Calculations on TiO2 (C2/m) with TPSSh yield a volume per atom of 11.8 A^3/atom. When TiO2 (P42/mnm) is measured, the volume is 10.39 Å³/atom (300 K, diffraction).

Calculations on TiW3S6Te2 (P3m1, No. 156) with rVV10 yield a volume per atom of 20.7 A^3/atom.